Ba3 O8 Sr1 Zr2 (space group Amm2)
functional: DFT-r2SCAN
formation energy: -3.4 eV/atom

Al1 Co1 Ta1 (space group Cmmm), 4.5 GPa
functional: EAM (force field)
remark: doubtful: it relaxed to a cell whose proportions differ from the given one's by over 8%
volume: 14 Å³ per atom

inverse Heusler Mn$_{2}$RuSi
functional: DFT-PBE
remark: doubtful
volume: 12 Å³ per atom

baddeleyite-type hafnium dioxide
functional: PW91
calculated direct band gap: 4.060 eV
lab value: smallest direct gap 5.61 eV (monoclinic, powder, 300 K, diffuse reflectance)

Cd2HfZrO6 (space group Fm-3m)
functional: SevenNet-l3i5 (machine-learned potential)
formation energy: -2.2 eV/atom

ordered Sn$_{0.2}$Si$_{0.8}$ (space group C2/m)
functional: HSE06@PBE
calculated direct band gap: 1.062 eV

MgSO$_{4}$ (magnesium sulphate) (space group Cmcm)
functional: DFT (LDA)
remark: doubtful: it includes the strain energy of another functional's geometry
formation energy: -2.3 eV/atom
lab value: formation enthalpy -1284.9 kJ/mol (298 K)

ordered WS$_{1.5}$Se$_{0.5}$, nanosheet, +4% uniaxial strain along the shortest lattice vector, other dimensions fixed
functional: DFT (LDA)
calculated direct band gap: 1.529 eV